Simulation summary

hexagonal Fe-Co compound Fe7Co [#187], external pressure of 4 GPa by r2SCAN -> unit-cell parameter a 4.847 Å, cell parameter along the c axis 3.833 Å, mass per unit volume 9.581 g/cc, average distance from each atom to its closest neighbor 2.372 Å, ⟨d⟩ from the Co site to its 12 NNs 2.397 Å
Mn2Co2N [P4/mmm] by PBEsol -> unit-cell parameter a 3.715 Å, cell parameter along the c axis 3.658 Å, mass per unit volume 7.953 g/cc, average distance from each atom to its closest neighbor 1.996 Å, minimum first-shell distance around Co 1.829 Å, distance from cobalt to the furthest atom in its first coordination sphere 2.627 Å
calcite-type InBO3 [#167], (0001) plane strained biaxially by -1.5% by PBEsol -> unit-cell parameter a 4.783 Å, cell parameter along the c axis 15.74 Å, mass per unit volume 5.547 g/cc, average distance from each atom to its closest neighbor 1.534 Å, minimum first-shell distance around B 1.378 Å, distance from boron to the furthest atom in its first coordination sphere 1.378 Å; vs lab value: unstrained InBO3 (calcite type, R-3c): a = 4.823, c = 15.456 Å
W2MoReS8 [Pmm2], -0.75% uniaxial strain along [100] by PBE+D3(BJ) -> unit-cell parameter a 3.115 Å, lattice constant b 12.13 Å, cell parameter along the c axis 5.469 Å, mass per unit volume 7.281 g/cc, average distance from each atom to its closest neighbor 2.393 Å, minimum first-shell distance around Re 2.369 Å
trigonal WSiC2 [#156], (0001) plane strained biaxially by +0.5% by PBEsol -> unit-cell parameter a 3.108 Å, cell parameter along the c axis 11.06 Å, mass per unit volume 8.473 g/cc, average distance from each atom to its closest neighbor 1.938 Å, minimum first-shell distance around W 2.002 Å, distance from tungsten to the furthest atom in its first coordination sphere 2.100 Å
rhombohedral yttrium scandium aluminum nitride (Y2Sc2AlN5) [#166] by PBEsol -> unit-cell parameter a 3.233 Å, cell parameter along the c axis 39.23 Å, mass per unit volume 5.116 g/cc, average distance from each atom to its closest neighbor 2.253 Å
tetragonal cesium palladium iodide (Cs2PdI6) [#139] by PBEsol -> unit-cell parameter a 8.865 Å, cell parameter along the c axis 8.970 Å, mass per unit volume 5.341 g/cc, average distance from each atom to its closest neighbor 2.970 Å, minimum first-shell distance around I 2.629 Å, distance from iodine to the furthest atom in its first coordination sphere 3.033 Å; vs lab value: a = 8.987, c = 9.24 Å (single crystal, single-crystal X-ray diffraction)
cubic cesium lutetium bromide (Cs3LuBr6) [#225], external pressure of 1.5 GPa by r2SCAN -> unit-cell parameter a 11.87 Å, mass per unit volume 4.179 g/cc, average distance from each atom to its closest neighbor 3.052 Å, minimum first-shell distance around Lu 2.694 Å, distance from lutetium to the furthest atom in its first coordination sphere 2.694 Å, (V − V0)/V0 -8.209 %
In4Sn3Pb [I-42m] by PBEsol -> unit-cell parameter a 8.277 Å, cell parameter along the c axis 6.325 Å, mass per unit volume 7.839 g/cc, average distance from each atom to its closest neighbor 3.014 Å
TiIrPd2Si4 [Pm], -2% biaxial strain in the (001) plane by PBEsol -> unit-cell parameter a 5.084 Å, lattice constant b 3.795 Å, cell parameter along the c axis 6.301 Å, mass per unit volume 8.458 g/cc, average distance from each atom to its closest neighbor 2.440 Å, minimum first-shell distance around Ti 2.465 Å
Ti6SeS5 [P-6m2] by PBEsol -> unit-cell parameter a 3.231 Å, cell parameter along the c axis 19.42 Å, mass per unit volume 4.979 g/cc, average distance from each atom to its closest neighbor 2.458 Å, minimum first-shell distance around Ti 2.440 Å, distance from titanium to the furthest atom in its first coordination sphere 2.560 Å
orthorhombic hafnium titanium niobium nitride (HfTi2NbN4) [#25], external pressure of 3 GPa by PBE -> unit-cell parameter a 3.069 Å, lattice constant b 4.375 Å, cell parameter along the c axis 6.174 Å, mass per unit volume 8.476 g/cc, average distance from each atom to its closest neighbor 2.141 Å, minimum first-shell distance around Nb 2.178 Å
rutile IrO2 by r2SCAN -> unit-cell parameter a 4.507 Å, cell parameter along the c axis 3.178 Å, mass per unit volume 11.54 g/cc, average distance from each atom to its closest neighbor 1.968 Å, minimum first-shell distance around Ir 1.968 Å, distance from iridium to the furthest atom in its first coordination sphere 2.003 Å; vs lab value: a = 4.49, c = 3.14 Å (rutile), density = 11.66 g/cm³ (tetragonal)
La2ScAlO6 [P4/mmm], at 6 GPa by r2SCAN -> unit-cell parameter a 3.910 Å, cell parameter along the c axis 7.687 Å, mass per unit volume 6.299 g/cc, average distance from each atom to its closest neighbor 2.056 Å, minimum first-shell distance around Sc 1.955 Å, distance from scandium to the furthest atom in its first coordination sphere 2.046 Å
ScInGa2O6 [R3] by PBEsol -> unit-cell parameter a 5.193 Å, cell parameter along the c axis 14.04 Å, mass per unit volume 6.008 g/cc, average distance from each atom to its closest neighbor 1.977 Å
trigonal Sc2Al3BN6 [#156] by PBE -> unit-cell parameter a 3.192 Å, cell parameter along the c axis 15.28 Å, mass per unit volume 3.273 g/cc, average distance from each atom to its closest neighbor 1.848 Å
trigonal Sn2Si6C7Ge [#156], (0001) plane strained biaxially by +2.4% by PBE -> unit-cell parameter a 3.366 Å, cell parameter along the c axis 22.04 Å, mass per unit volume 4.322 g/cc, average distance from each atom to its closest neighbor 1.982 Å, minimum first-shell distance around Ge 2.285 Å, distance from germanium to the furthest atom in its first coordination sphere 2.405 Å
trigonal In2GaP2Bi [#156] by r2SCAN -> unit-cell parameter a 4.273 Å, cell parameter along the c axis 10.48 Å, mass per unit volume 5.716 g/cc, average distance from each atom to its closest neighbor 2.520 Å, minimum first-shell distance around In 2.568 Å, distance from indium to the furthest atom in its first coordination sphere 2.908 Å
L10 FePt [#123] by PBEsol -> unit-cell parameter a 2.686 Å, cell parameter along the c axis 3.717 Å, mass per unit volume 15.54 g/cc, average distance from each atom to its closest neighbor 2.657 Å; vs lab value: a = 2.72, c = 3.72 Å (tetragonal, primitive tetragonal cell, X-ray powder diffraction); FePt (tetraferroplatinum, tetragonal, P4/mmm): density = 15.16 g/cm³
tetragonal lead tin titanium oxide (Pb2SnTiO6) [#123] by PBE -> unit-cell parameter a 4.054 Å, cell parameter along the c axis 8.052 Å, mass per unit volume 8.496 g/cc, average distance from each atom to its closest neighbor 2.156 Å, minimum Pb–neighbor distance d_min 2.801 Å
orthorhombic Sn2GeSiO8 [#65], uniaxial strain ∥ [001]: +1.2% by PBEsol -> unit-cell parameter a 6.328 Å, lattice constant b 6.474 Å, cell parameter along the c axis 6.095 Å, mass per unit volume 6.200 g/cc, average distance from each atom to its closest neighbor 1.866 Å, minimum first-shell distance around Ge 1.850 Å
tetragonal GeBi2S2Te2 [#119], external pressure of 2 GPa by r2SCAN -> unit-cell parameter a 5.832 Å, cell parameter along the c axis 11.85 Å, mass per unit volume 6.676 g/cc, average distance from each atom to its closest neighbor 2.854 Å, minimum first-shell distance around S 2.828 Å, distance from sulfur to the furthest atom in its first coordination sphere 2.919 Å
trigonal Si2CGe [#156], (0001) plane strained biaxially by +0.5% by PBEsol -> unit-cell parameter a 3.460 Å, cell parameter along the c axis 17.61 Å, mass per unit volume 3.842 g/cc, average distance from each atom to its closest neighbor 2.052 Å, minimum first-shell distance around Ge 2.265 Å, distance from germanium to the furthest atom in its first coordination sphere 2.383 Å
monoclinic In5Sb4Bi [#8] by PBEsol -> unit-cell parameter a 8.030 Å, lattice constant b 4.652 Å, cell parameter along the c axis 19.11 Å, mass per unit volume 5.967 g/cc, average distance from each atom to its closest neighbor 2.830 Å, lattice parameter β (conventional cell) 98.02 degrees